- Ti3MoN2 (space group Imm2, orthorhombic), +1.5% uniaxial strain along [010]: DFT (LDA) density of states within about 0.2 eV of the Fermi energy 0.703 states/eV per atom, elastic strain energy 2.672 meV atom⁻¹, σ (uniaxial, tension positive) 4.488 GPa
- Hf3CN (space group R3m, rhombohedral): DFT (PBE) density of states within about 0.2 eV of the Fermi energy 0.598 states/eV per atom
- Ni2MnGa (space group Fm-3m, cubic), -0.75% uniaxial strain along [111]: DFT (PBE) density of states within about 0.2 eV of the Fermi energy 0.675 states/eV per atom, mean magnitude of the group velocity on the Fermi surface 4.230 10⁵ m/s, spin polarization ratio near the Fermi energy -33.08 %, highest spin magnetic moment among all atomic sites 3.204 Bohr magnetons; vs observed: unstrained Ni2MnGa (Fm-3m): ordered moment 3.05 μB (for Mn, 220 K, powder neutron diffraction)
- CuInAl (space group Fmmm, orthorhombic): r2SCAN+rVV10 density of states within about 0.2 eV of the Fermi energy 0.336 states/eV per atom
- NbAs (space group P-6m2, hexagonal): RPBE density of states within about 0.2 eV of the Fermi energy 0.195 states/eV per atom
- hexagonal close-packed Ru, at 16 GPa: DFT (PBEsol) density of states within about 0.2 eV of the Fermi energy 0.747 states/eV per atom
- AgInCuSn (space group Pm, monoclinic), at 2 GPa: SCAN density of states within about 0.2 eV of the Fermi energy 0.326 states/eV per atom
- B27 FeB, -1.6% biaxial strain in the (001) plane: DFT (r2SCAN) density of states within about 0.2 eV of the Fermi energy 0.589 states/eV per atom, spin polarization ratio near the Fermi energy -30.60 %, highest spin magnetic moment among all atomic sites 1.906 Bohr magnetons; vs observed: unstrained FeB (Pnma): ordered moment 1.1 μB (for Fe, 4 K, magnetisation)
- Fe2Pb (space group P63/mmc, hexagonal): revTPSS density of states within about 0.2 eV of the Fermi energy 0.880 states/eV per atom, spin polarization ratio near the Fermi energy -64.40 %, highest spin magnetic moment among all atomic sites 2.654 Bohr magnetons
- WP (space group P63/mmc, hexagonal), at 2.5 GPa, started as wurtzite: LDA (VWN) density of states within about 0.2 eV of the Fermi energy 0.926 states/eV per atom, mean magnitude of the group velocity on the Fermi surface 4.205 10⁵ m/s
- Zr2TiN (space group P63/mmc, hexagonal): RPBE density of states within about 0.2 eV of the Fermi energy 0.869 states/eV per atom
- Ti2MnSn (space group Fm-3m, cubic): DFT (LDA) (remark: doubtful) density of states within about 0.2 eV of the Fermi energy 1.344 states/eV per atom, mean magnitude of the group velocity on the Fermi surface 1.624 10⁵ m/s
- ordered Sc0.25Ga0.5Al0.25N (space group Cmmm, orthorhombic), on the lattice of ScIn2AlN4: DFT (PBE) (remark: doubtful) density of states within about 0.2 eV of the Fermi energy 0.040 states/eV per atom
- K2HfMoS6 (space group P4/mmm, tetragonal), at 6 GPa: DFT (LDA) (remark: doubtful) density of states within about 0.2 eV of the Fermi energy 0.430 states/eV per atom
- Ba2CoMoO6 (space group Fm-3m, cubic), at 4.5 GPa: DFT (PBE) density of states within about 0.2 eV of the Fermi energy 0.450 states/eV per atom, spin polarization ratio near the Fermi energy -99.42 %, highest spin magnetic moment among all atomic sites 2.603 Bohr magnetons; vs observed: Ba2CoMoO6 (Fm-3m) at ambient pressure: ordered moment 2 μB (for Co, 4 K, neutron diffraction)
- LuYNi4Si4 (space group C2/m, monoclinic), +1.5% biaxial strain in the (001) plane, other dimensions held: DFT (PBE) density of states within about 0.2 eV of the Fermi energy 0.652 states/eV per atom, elastic strain energy 7.003 meV atom⁻¹, average in-plane normal stress (+ tensile, − compressive) 4.651 GPa
- BaSrCrBiSe6 (space group F-43m, cubic): WC density of states within about 0.2 eV of the Fermi energy 0.830 states/eV per atom, spin polarization ratio near the Fermi energy 41.45 %, highest spin magnetic moment among all atomic sites 2.621 Bohr magnetons
- MoIrGe (space group P4/nmm, tetragonal): DFT (PBE) density of states within about 0.2 eV of the Fermi energy 0.849 states/eV per atom
- Ti3Cr3S (space group Cm), +0.8% biaxial strain in the (010) plane: vdW-DF-cx density of states within about 0.2 eV of the Fermi energy 0.727 states/eV per atom
- body-centered cubic V: DFT (PBEsol) density of states within about 0.2 eV of the Fermi energy 1.709 states/eV per atom, mean magnitude of the group velocity on the Fermi surface 4.091 10⁵ m/s, Hill-averaged shear modulus GH 35.32 GPa, Young's modulus (Voigt–Reuss–Hill average) 100.0 GPa, c11 291.1 GPa, c12 151.6 GPa; vs observed: shear modulus 47 GPa (bcc), Young's modulus 127 GPa, C11 229 GPa (single crystal, 300 K), C12 119.4 GPa (0 K, adiabatic)
- 1T-NiTe2, +0.75% biaxial strain in the (10-10) plane: DFT (LDA) density of states within about 0.2 eV of the Fermi energy 0.543 states/eV per atom, mean magnitude of the group velocity on the Fermi surface 6.094 10⁵ m/s, elastic strain energy 0.944 meV atom⁻¹, average in-plane normal stress (+ tensile, − compressive) 0.855 GPa
- TaMoS2Se2 (space group P3m1, trigonal), -2.25% biaxial strain in the (0001) plane, other dimensions held: DFT (LDA) density of states within about 0.2 eV of the Fermi energy 0.440 states/eV per atom
- Li3Ag3PAs (space group P3m1, trigonal), at 10 GPa: DFT (PBEsol) density of states within about 0.2 eV of the Fermi energy 0.062 states/eV per atom
- NiInCu (space group I4mm, tetragonal), at 3 GPa: DFT (PBEsol) density of states within about 0.2 eV of the Fermi energy 0.468 states/eV per atom, mean magnitude of the group velocity on the Fermi surface 7.080 10⁵ m/s